Computed values

Formula; Space group; experimental value; Method; Volume [Å³ per atom]
HfLa2Se5; Pnma; -; HSE06; 25
CaY2O4; Fd-3m; -; r2SCAN; 16
Cd11VC12N24; C2/m; -; B3LYP; 14
TlCuSO5H; P2_1/m; volume = 12.96 Å³/atom (diffraction); r²SCAN+U+rVV10; 13